{"formula": "KRhSSe", "sg": "R3m", "xc": "r2SCAN", "lowest zone-center optical phonon frequency (negative if imaginary) [cm⁻¹]": 102.8, "κ_l,avg (300 K) [W/m-K]": 7.962, "lattice thermal conductivity perpendicular to the c axis at 300 K [W/m-K]": 10.65, "κ_L,c(300 K) [W/m-K]": 2.587, "isotopically pure lattice thermal conductivity κ_pure at 300 K, averaged over x, y and z [W/m-K]": 8.129}
{"formula": "ordered RbKSe0.5S0.5", "sg": "Pmn2_1", "case": "(010) plane strained biaxially by +1%", "xc": "PBEsol", "volume per atom [Å3/atom]": 33.7}
{"formula": "CsCoS2", "sg": "Immm", "case": "ε_[001] = -3.6%, uniaxial", "xc": "r2SCAN", "lattice constant a [Å]": 5.419, "b lattice parameter [Å]": 7.244, "unit-cell parameter c [Å]": 11.71, "ρ_calc [g/cc]": 3.699, "average nearest-neighbor distance [Å]": 2.524, "shortest Cs–neighbor distance in the first coordination shell [Å]": 3.441}
{"formula": "15R-zinc(II) sulfide", "case": "ε_[1-100] = -3%, uniaxial", "experiment": "unstrained ZnS (F-43m): electronic permittivity 5.13; unstrained ZnS (cubic, F-43m): refractive index 2.4 (at 632 nm, 298 K)", "xc": "PBEsol", "lowest zone-center optical phonon frequency (negative if imaginary) [cm⁻¹]": 46.71, "ε_∞ (isotropic average)": 6.058, "n_∞ (orientational average)": 2.461}
{"formula": "SrCa2As2", "sg": "P-3m1", "case": "(0001) plane strained biaxially by -2.4%", "xc": "HSE06", "theoretical band gap [eV]": 2.35}
{"formula": "Pb5C4Ge", "sg": "I-4m2", "case": "(001) plane strained biaxially by +0.5%", "xc": "PET-OMat-S (machine-learned potential)", "lowest zone-center optical phonon frequency (negative if imaginary) [cm⁻¹]": 35.95}
{"formula": "Hf2ZrS6", "sg": "Cm", "xc": "AM05", "remark": "doubtful: it includes the strain energy of another functional's geometry", "mixing energy relative to ZrS2 and HfS2 in the C2/m structure [meV/atom]": 0.134}
{"formula": "Y3ScIr4", "sg": "P4/mmm", "xc": "vdW-DF3-opt2", "theoretical band gap [eV]": 0.00}
{"formula": "ordered LaNiAs0.5Sb0.25P0.25", "sg": "Imm2", "xc": "HSE06", "electronic density of states near the Fermi level (within about 0.4 eV) [states/eV per atom]": 0.276}
{"formula": "ordered BaS0.8Se0.2", "sg": "C2/m", "xc": "PBEsol", "remark": "without LO-TO splitting", "highest phonon wavenumber at q = 0 (without LO–TO splitting) [cm⁻¹]": 211}
{"formula": "YPdZn", "sg": "Cmcm", "xc": "r²SCAN+SOC", "electronic density of states near the Fermi level (within about 0.2 eV) [states/eV per atom]": 0.521}
{"formula": "ordered ZnSe0.5Te0.5", "sg": "I-42d", "xc": "LDA", "volume per atom [Å3/atom]": 24.5}
{"formula": "Ti3MoSi2", "sg": "P-3m1", "xc": "PBEsol", "volume per atom [Å3/atom]": 14.5}
{"formula": "ordered Ba0.5Sr0.5Ca2P2", "sg": "C2/m", "xc": "PBEsol", "ε_∞ (isotropic average)": 6.988, "n_∞ (orientational average)": 2.644}
{"formula": "beryllium selenide", "sg": "P4/nmm", "experiment": "BeSe (F-43m): band gap 4.2 eV", "xc": "PBEsol+D3", "theoretical band gap [eV]": 4.14}
{"formula": "Sr3AsBr3", "sg": "Pm-3m", "xc": "PBEsol", "remark": "without LO-TO splitting", "highest phonon wavenumber at q = 0 (without LO–TO splitting) [cm⁻¹]": 150}
{"formula": "MnCo7", "sg": "Fm-3m", "xc": "SevenNet-l3i5 (machine-learned potential)", "lowest zone-center optical phonon frequency (negative if imaginary) [cm⁻¹]": 110.9}
{"formula": "TiCu2Ga", "sg": "P4/mmm", "xc": "LDA", "polycrystalline longitudinal sound velocity [km/s]": 5.348, "polycrystalline shear wave velocity [km/s]": 2.539, "θ_D^el [K]": 361.3}
{"formula": "BaCu4Sb2", "sg": "Cmmm", "xc": "MACE-MPA-0 (machine-learned potential)", "remark": "without LO-TO splitting", "highest phonon wavenumber at q = 0 (without LO–TO splitting) [cm⁻¹]": 195}
{"formula": "Si2CGe", "sg": "P6_3mc", "xc": "HSE06", "electronic density of states near the Fermi level (within about 0.2 eV) [states/eV per atom]": 0.118}
{"formula": "Zn6InSn", "sg": "P-6m2", "xc": "PBEsol", "remark": "without LO-TO splitting", "highest phonon wavenumber at q = 0 (without LO–TO splitting) [cm⁻¹]": 175}
{"formula": "wurtzite InP", "sg": "P63mc", "experiment": "InP (F-43m): volume 25.41 Å³/atom (diffraction)", "xc": "Vashishta (force field)", "volume per atom [Å3/atom]": 25.8}
{"formula": "BaSrCuAg", "sg": "F-43m", "xc": "MS-PBEl", "enthalpy of formation [eV/atom]": -0.04}
{"formula": "LaCd5", "sg": "P6/mmm", "xc": "optB88-vdW", "volume per atom [Å3/atom]": 24.6}
{"formula": "AlGa3GeO8", "sg": "Cm", "xc": "PBEsol", "volume per atom [Å3/atom]": 10.6}
{"formula": "BaSr", "sg": "Fd-3m", "xc": "r²SCAN+SOC", "electronic density of states near the Fermi level (within about 0.2 eV) [states/eV per atom]": 1.527, "average Fermi velocity [10⁵ m/s]": 2.367}
{"formula": "Pt2CoAl3", "sg": "P4/mmm", "case": "+1.5% uniaxial strain along [110]", "xc": "r2SCAN", "lattice constant a [Å]": 2.856, "unit-cell parameter c [Å]": 9.857, "ρ_calc [g/cc]": 10.95, "average nearest-neighbor distance [Å]": 2.562, "shortest Co–neighbor distance in the first coordination shell [Å]": 2.458, "maximum first-shell bond length around cobalt [Å]": 2.479}
{"formula": "ordered Ba1.5Sr0.5MgS3", "sg": "Cm", "xc": "r2SCAN", "enthalpy of formation [eV/atom]": -2.09}
{"formula": "HfZrSn", "sg": "P4/nmm", "xc": "r²SCAN+SOC", "remark": "doubtful: it includes the strain energy of another functional's geometry", "enthalpy of formation [eV/atom]": -0.46}
{"formula": "InLiSn", "sg": "F-43m", "xc": "r²SCAN+rVV10", "enthalpy of formation [eV/atom]": -0.15}
{"formula": "MgCdHgS3", "sg": "P-4m2", "xc": "PET-OMAD-S (machine-learned potential)", "G_Hill [GPa]": 15.95, "polycrystalline Young's modulus (Hill) [GPa]": 43.81, "C11 [GPa]": 85.09, "C12 [GPa]": 38.37, "C13 [GPa]": 51.83, "C33 [GPa]": 66.56}
{"formula": "CsCl-type iron monoaluminide", "experiment": "volume 12.32 Å³/atom (diffraction)", "xc": "HSE06", "remark": "doubtful: this method may have relaxed the cell to another structure than the given one", "volume per atom [Å3/atom]": 13.6}